Simulation summary

## HfNbIr2O8 (C2/m)
SevenNet-0 (machine-learned potential) results
VRH shear modulus G: 62.76 GPa
Hill Young's modulus EH: 170.9 GPa

## FeCoNi (Pmm2)
SevenNet-l3i5 (machine-learned potential) results
VRH shear modulus G: 74.08 GPa
Hill Young's modulus EH: 191.3 GPa
observed: FeCoNi (alloy, Fm-3m): shear modulus = 65 GPa (isotropic average from single-crystal sound velocities); FeCoNi (fcc, Fm-3m): Young's modulus = 162.3 GPa (tensile test)

## MnCuAg2 (P4/mmm)
MACE-MPA-0 (machine-learned potential) results
remark: not the ground state
VRH shear modulus G: 29.92 GPa
Hill Young's modulus EH: 81.39 GPa
c11: 127.1 GPa
c12: 66.42 GPa
c13: 94.71 GPa
c33: 112.0 GPa

## wurtzite CdTe
MACE-MPA-0 (machine-learned potential) results
VRH shear modulus G: 11.72 GPa
Hill Young's modulus EH: 31.44 GPa
c11: 49.78 GPa
c12: 28.60 GPa
c13: 20.29 GPa
c33: 60.01 GPa
observed: CdTe (F-43m): shear modulus = 14.2 GPa, Young's modulus = 36.5 GPa (polycrystal, 298 K, hot-pressed Irtran)